* SrRhO$_{6}$Br (P312): GGA-PBEsol cell volume per atom 13.5 Å^3/atom
* HfTa3Nb4 (Cmmm): MACE-MPA-0 (machine-learned potential) cell volume per atom 18.8 Å^3/atom
* Al$_{7}$AsSb$_{6}$ (I-4m2): GGA-PBEsol cell volume per atom 28.4 Å^3/atom
* MgTiO$_{3}$ (R-3c): r²SCAN cell volume per atom 10.2 Å^3/atom [observed: MgTiO3 (R-3): volume 10.26 Å³/atom (diffraction)]